compound & space group & case & functional & remark & result & measured \\
\hline
ordered AlSe0.5S0.5 & - & atomically thin sheet, +3% biaxial strain in its plane & DFT-LDA & - & ionization potential 5.94 eV & - \\
perovskite KCoF3 & Pm-3m & - & DFT (PBEsol) & - & theoretical bandgap 0.00 eV & - \\
WMoS4 & R3m & +2.25% biaxial strain in the (0001) plane & PBE+D3(BJ) & - & ε⊥ (normal to the (0001) plane) -1.125 % & - \\
In2AuCu2 & P3m1 & - & PET-OMat-S (machine-learned potential) & - & E_f -0.07 eV per atom & - \\
NaCl-type TlI & - & - & DFT-LDA & - & bulk modulus K 23 GPa & TlI (Cmcm): bulk modulus 17.1 GPa \\
Cd3SeTe2 & P3m1 & -3.6% uniaxial strain along [0001], other dimensions held & bond-order (force field) & - & lowest ω_opt(Γ) (< 0 if imaginary) 40.19 cm^-1 & - \\
AlInCdO4 & Imma & -1.2% biaxial strain in the (001) plane & DFT (PBE) & - & longest O–X distance (X = first-shell neighbor) 2.229 Å; ε⊥ (normal to the (001) plane) 1.431 % & - \\
Mg2SiO4 & Pbam & at 7.5 GPa & DFT (PBE) & - & cell volume per atom 8.7 Å³ per atom & Mg2SiO4 (Pnma) at ambient pressure: volume 10.37 Å³/atom (295 K, diffraction) \\
Sn3MoS8 & R-3m & +1% biaxial strain in the (0001) plane & DFT (PBE) & - & density of states within about 0.4 eV of the Fermi energy 0.478 states/eV per atom; strain-induced change in total energy 0.983 meV per atom; half-trace of the in-plane stress tensor (compression negative) 0.664 GPa & - \\
ordered W0.5Mo0.5Se2 & P-6m2 & - & GLLB-SC & - & harmonic mean of the directional hole effective masses 0.951 m0 & - \\
Pd3Co5Si2Ge2 & Pmm2 & - & DFT (PBE) & - & longest Co–X distance (X = first-shell neighbor) 2.827 Å & - \\
NiPtSi2 & Pmc21 & +0.8% biaxial strain in the (010) plane & DFT (PBE) & - & cell volume per atom 13.9 Å³ per atom & - \\
GaBSb2 & Cm & - & PET-MAD-S 1.6 (machine-learned potential) & doubtful: it relaxed to a cell whose proportions differ from the given one's by over 8% & cell volume per atom 20.5 Å³ per atom & - \\
AgCl & P63mc & - & GFN1-xTB (tight binding) & - & lowest ω_opt(Γ) (< 0 if imaginary) 30.24 cm^-1 & - \\
ordered Ge0.125Sn0.875 & P-43m & - & PW91 & without LO-TO splitting & ω_max(Γ) 192 cm^-1 & - \\
Ni4Fe3Mn & I4/mmm & +0.5% uniaxial strain along [001] & DFT (PBE) & - & cell volume per atom 11.5 Å³ per atom & - \\
ordered Sn0.25Ge0.75Se0.25Te0.75 & Cm & +2% biaxial strain in the (001) plane & DFT-LDA & - & harmonic mean of the directional hole effective masses 0.281 m0 & - \\
Cs4ZnHgCl8 & Pm & - & DFT (PBEsol) & - & cell volume per atom 34.2 Å³ per atom & - \\
Sn3Ag5Ni4 & P3m1 & - & DFT (PBEsol) & - & cell volume per atom 15.6 Å³ per atom & - \\
ordered MgIn0.5Ga1.5O4 & R-3m & - & MACE-MPA-0 (machine-learned potential) & - & E_f -2.20 eV per atom & - \\
Sn2MgSr2O7 & P-421m & - & r2SCAN meta-GGA & - & ρ_calc 4.564 g/cm^3; mean nearest-neighbour (NN) spacing 2.044 Å; a 8.430 Å; c-axis lattice parameter 5.620 Å; ⟨d⟩ from the Sn site to its 4 NNs 1.958 Å & - \\
ZrW3O8 & P-4m2 & - & r2SCAN meta-GGA & doubtful & density of states within about 0.4 eV of the Fermi energy 0.392 states/eV per atom & - \\
Rb2FeSi2O6 & C2221 & - & r2SCAN meta-GGA & - & net spin moment 0.36 μ_B/atom & - \\
hcp Pd & P63/mmc & - & EAM (force field) & - & cell volume per atom 14.7 Å³ per atom & Pd (Fm-3m): volume 14.71 Å³/atom (diffraction) \\
SnGeSi14 & P-42m & +4.5% uniaxial strain along [001] & HSE06@PBE & - & theoretical min. direct gap 0.699 eV & - \\
ordered Cu2Ge0.5Si0.5Sb2 & Amm2 & - & DFT (PBE) & - & E_f 0.31 eV per atom & - \\
ordered GeS0.25Se0.75 & Imma & - & DFT (PBEsol) & doubtful & mean nearest-neighbour (NN) spacing 2.710 Å & - \\
cubic SnMg2 & - & - & DFT-LDA & - & E_f -0.24 eV per atom & formation enthalpy -0.278 eV/atom (298 K, derived from thermodynamic data) \\
otavite (CdCO3) & - & - & r2SCAN meta-GGA & - & isotropic shear modulus μ (Hill approximation) 36.14 GPa; VRH Young's modulus 97.42 GPa; elastic constant C11 193.6 GPa; elastic constant C12 100.3 GPa; elastic constant C13 81.24 GPa & - \\
AlSi2NbO8 & I-4m2 & - & MACE-MPA-0+D3(BJ) (machine-learned potential) & without LO-TO splitting & ω_max(Γ) 1033 cm^-1 & - \\
juangodoyite (CuNa2C2O6) & - & - & SevenNet-0 (machine-learned potential) & - & cell volume per atom 12.2 Å³ per atom & volume 11.61 Å³/atom (diffraction) \\
SnNiAg2 & Pm & - & DFT (PBE) & - & distance from tin to the closest atom in its first coordination shell 2.578 Å; longest Sn–X distance (X = first-shell neighbor) 3.192 Å & - \\